DFT results

## Ta₃ZnN (space group Cmcm, No. 63)
TM results
remark: doubtful: it includes the strain energy of another functional's geometry
energy of formation: -0.59 eV/atom

## Sn₂GeSe₃ (space group C2/m, No. 12), C2/m ordering
MS1 results
remark: doubtful: it includes the strain energy of another functional's geometry
energy of formation: -0.27 eV/atom

## In4GaAs3Sb2 (space group Imm2)
PET-OMat-S (machine-learned potential) results
energy of formation: 0.02 eV/atom

## PbZn₅S₅Se (space group P3m1, No. 156)
PET-OMAD-S (machine-learned potential) results
energy of formation: -0.68 eV/atom

## Cu₂CdGeSe₂Te₂ (space group C2, No. 5)
HSE06 hybrid DFT results
energy of formation: -0.38 eV/atom

## YCr₂Ga₂ (space group I4/mmm, No. 139)
MACE-MPA-0 (machine-learned potential) results
energy of formation: -0.09 eV/atom

## MnS₂ (manganese disulfide) (space group Fd3̄m, No. 227)
r2SCAN meta-GGA results
energy of formation: -0.79 eV/atom
measured: MnS2 (Pa-3): formation enthalpy -53.5 kcal/mol, or -0.773 eV/atom (298 K)

## RhSn2 (space group Fm-3m)
HSE06 hybrid DFT results
energy of formation: -0.54 eV/atom

## CuAsS (space group Pbcn, No. 60)
r2SCAN meta-GGA results
energy of formation: -0.25 eV/atom
measured: CuAsS (Pnma): formation enthalpy -64.3 kJ/mol (at 298 K, by electromotive force measurements)

## Sc₆MnZnN₂ (space group R32, No. 155)
r2SCAN meta-GGA results
energy of formation: -1.00 eV/atom

## Hf₄MoGe₃ (space group I4/mcm, No. 140)
HSE06 hybrid DFT results
energy of formation: -0.66 eV/atom

## TiMoSe₄ (space group Cmm2, No. 35)
r²SCAN+rVV10 results
energy of formation: -0.88 eV/atom

## CoAuCuIn₃ (space group P3̄m1, No. 164)
r2SCAN meta-GGA results
energy of formation: 0.01 eV/atom

## C₄MnNTe₅ (space group C2/c, No. 15)
rVV10 results
energy of formation: 0.80 eV/atom

## RbK7O4 (space group Imm2)
MACE-MPA-0 (machine-learned potential) results
energy of formation: -1.07 eV/atom

## Ti2CoAl5 (space group P4/mmm)
r2SCAN meta-GGA results
remark: doubtful
energy of formation: -0.45 eV/atom

## La₄RhCu₃ (space group Pmm2, No. 25)
HSE06 hybrid DFT results
energy of formation: -0.36 eV/atom

## Ti₂VAu (space group P4/mmm, No. 123)
vdW-DF3-opt1 results
energy of formation: -0.27 eV/atom

## ScGeSbTe4 (space group R3m)
PET-OMAD-S (machine-learned potential) results
remark: doubtful: it includes the strain energy of another functional's geometry
energy of formation: -0.48 eV/atom

## TiGeSe (space group P4/nmm, No. 129)
PET-MAD-S 1.6 (machine-learned potential) results
energy of formation: -0.88 eV/atom

## PbSi₇C₂ (space group Cm, No. 8)
DFT-LDA results
remark: doubtful: it includes the strain energy of another functional's geometry
energy of formation: 0.36 eV/atom

## Rh₂CoGe (space group I4/mmm, No. 139)
HSE06 hybrid DFT results
remark: doubtful: it includes the strain energy of another functional's geometry
energy of formation: -0.58 eV/atom

## Ta₂TiO₆ (space group Cm, No. 8)
MACE-MPA-0 (machine-learned potential) results
energy of formation: -2.95 eV/atom

## Ti2GeAs3 (space group P-4m2)
r²SCAN+rVV10 results
energy of formation: -0.67 eV/atom

## Co5Si3 (space group Cmmm)
DFT (PBEsol) results
energy of formation: -0.58 eV/atom

## Ir3Co4Ru (space group Cm)
DFT (PBEsol) results
energy of formation: 0.06 eV/atom

## antiperovskite tetracobalt nitride
MACE-MPA-0 (machine-learned potential) results
energy of formation: 0.06 eV/atom

## WAs₂ (tungsten diarsenide) (space group Pa3̄, No. 205)
OFR2 results
energy of formation: 0.54 eV/atom

## Ru₂PtNiAl₄ (space group P4mm, No. 99)
mBEEF results
energy of formation: -0.94 eV/atom

## GaAl₃P₂Sb₂ (space group Amm2, No. 38)
DFT (PBEsol) results
energy of formation: -0.26 eV/atom

## In4NP2Sb (space group P3m1), P3m1 order with 30% unlike pairs
MACE-MPA-0 (machine-learned potential) results
energy of formation: 0.03 eV/atom

## FeMnSe3 (space group P21/m)
PET-OMat-S (machine-learned potential) results
energy of formation: -0.35 eV/atom